ordered YBr0.5Cl2.5 (P21/m, #11) by HSE06 → theoretical band gap 4.72 eV
CsPb2Br5 (Cmmm, #65) by r²SCAN+rVV10 → theoretical band gap 2.27 eV; vs lab value: CsPb2Br5 (tetragonal, I4/mcm): optical gap 3.26 eV (powder, UV-visible absorption spectroscopy)
U3Co9Ni2B4 (P6/mmm, #191) by r2SCAN → theoretical band gap 0.00 eV
RbLiBeF4 (I-4, #82) by HSE06 → theoretical band gap 9.48 eV
GaN (P3m1) by r²SCANh → theoretical band gap 2.48 eV; vs lab value: GaN (P63mc): band gap 3.39 eV (300 K)
Ba2SeCl3 (I4/mmm) by HSE06 → theoretical band gap 2.80 eV
SrAgAl2Si (I4mm, #107) by PBE → theoretical band gap 0.00 eV
K2MnF6 (Fm-3m, #225) by PBE → theoretical band gap 2.70 eV